Calculated properties

In₄Ga₂Se₅S in P3m1, uniaxially strained by +2.4% along [11̄00] | HSE06+D3 | effective mass of electrons 0.15 m_0
In2Se5 in Cc | r2SCAN+D3(BJ) | calculated band gap Eg 1.43 eV
Ge₂N₂O in Cmc2₁, uniaxially strained by -2% along [010] | PET-OMat-S (machine-learned potential) | average volume per atom 14.0 Å^3/atom [lab value: unstrained Ge2N2O (Cmc21): volume = 13.68 Å³/atom (diffraction)]
In₇GaTe₃Se₅ in P3m1 | r2SCAN+D3(BJ) | effective mass of electrons 0.12 m_0
CdPb5S2Se4 in P1 | r2SCAN | formation energy per atom -0.66 eV/atom
Y4SeS2 in R-3m | rVV10 | C33 117.6 GPa | C44 43.96 GPa | νH 0.278
TaCr2BC in Pmc21 | r2SCAN | average DOS within approximately ±0.2 eV of the Fermi level 0.737 states/eV per atom
Ca₂Ga₂O₅ in Ima2 | HSE06 | calculated Eg (direct) 3.969 eV
D019 WIr₃ in P6₃/mmc, ε_biax = -1.6% in the (112̄0) plane | r2SCAN | average DOS within approximately ±0.2 eV of the Fermi level 0.507 states/eV per atom | ΔE vs. the undeformed cell 18.51 meV per atom | average in-plane normal stress (+ tensile, − compressive) -13.00 GPa
Rb₂BaZn₂S₄ in P1̄, P1̄ ordering, 50% unlike pairs | r2SCAN | formation energy per atom -1.41 eV/atom
Hf₄ZrTiS₂Se₁₀ in P1, ε_biax = +2% in the (001) plane | r2SCAN+D3(BJ) | average volume per atom 25.0 Å^3/atom
CsAgCdTe₂ in I4̄m2 | r2SCAN | average volume per atom 34.4 Å^3/atom
V₂Pt₂S₆TeSe in Cm | r2SCAN | average DOS within approximately ±0.4 eV of the Fermi level 0.265 states/eV per atom | spin polarization ratio near the Fermi energy 55.00 % | largest on-site spin moment 1.233 Bohr magnetons
Ta₂MoSe₄Te₂ in P6̄m2 | HSE06 | calculated band gap Eg 0.00 eV
NiZnC₄N₄ in P4₂/mcm, external pressure of 3 GPa | HSE06 | unit cell dimension a 4.968 Å | lattice parameter c 13.62 Å | theoretical density 2.253 g/cc | mean nearest-neighbor separation 1.298 Å | shortest bond length from Ni to its first coordination sphere 1.821 Å | longest Ni–neighbour distance in the first coordination sphere 1.821 Å [lab value: NiZnC4N4 (P42/mcm) at ambient pressure: a = 5.263, c = 12.987 Å (single crystal, 300 K, single-crystal X-ray diffraction)]
MgNa2SnSe4 in I-4, on the lattice of MgAg2SnSe4 | HSE06 | calculated band gap Eg 3.06 eV
Pd2BiSbAs2 in P21 | PET-OMat-S (machine-learned potential) | G_VRH 25.83 GPa | Young's modulus E in the Hill approximation 70.73 GPa | νH 0.369 | longitudinal sound velocity vl (polycrystalline) 3.759 km/s | transverse acoustic velocity vT in polycrystalline form 1.711 km/s | ΘD (elastic) 205.7 K
SrMg₂Ta₂O₈ in R3m, in the SrMg₂V₂O₈ lattice | HSE06 | calculated Eg (direct) 5.120 eV
C₂₀H₂₀F₆O₄PS₁₂ in P1̄, external pressure of 1 GPa | HSE06+D3(BJ) | calculated band gap Eg 0.00 eV
HfIr₆Sn in P4/mmm | mBEEF | average DOS within approximately ±0.2 eV of the Fermi level 0.723 states/eV per atom
In₄AlP₄Sb in Imm2, external pressure of 1 GPa | PBEsol (remark: doubtful) | directional harmonic mean hole mass ⟨1/mh*⟩⁻¹ 0.125 m_0
WZnAl₂ in I4̄m2 | r2SCAN | average volume per atom 14.5 Å^3/atom
BaPbCoGe₂ in I4mm | SevenNet-l3i5 (machine-learned potential) | average volume per atom 23.4 Å^3/atom
Ag₂SnSe₃ in Cmc2₁, ε_biax = -3% in the (001) plane | PET-OMAD-S (machine-learned potential) | ΔE vs. the undeformed cell 9.839 meV per atom | average in-plane normal stress (+ tensile, − compressive) -1.956 GPa
KRhAu₃C₆N₆ in P312 | vdW-DF2 | average volume per atom 19.9 Å^3/atom
HgAl4Sb4Te in R3m | PBEsol | effective mass of electrons 0.07 m_0
Mg4ZnTe5 in R-3m | PET-OMat-S (machine-learned potential) | formation energy per atom -0.67 eV/atom
Hf₄SnS₆Se₄ in P3m1, external pressure of 0.5 GPa | rev-vdW-DF2 | average volume per atom 23.0 Å^3/atom
lead iron tantalate (Pb₂FeTaO₆) in Pmm2, uniaxially strained by -1% along [001] | r2SCAN (remark: not the ground state) | unit cell dimension a 3.970 Å | lattice parameter b 8.064 Å | lattice parameter c 4.092 Å | theoretical density 9.471 g/cc | mean nearest-neighbor separation 2.028 Å | shortest bond length from Pb to its first coordination sphere 2.403 Å
AuAlSiSe₄ in I4̄ | HSE06 | formation energy per atom -0.56 eV/atom
RbTaCl₆ in R3̄m | HSE06 | calculated Eg (direct) 4.089 eV | directional harmonic mean hole mass ⟨1/mh*⟩⁻¹ 2.133 m_0
BaIrF6 in R-3m | RPA@r2SCAN | formation energy per atom -2.55 eV/atom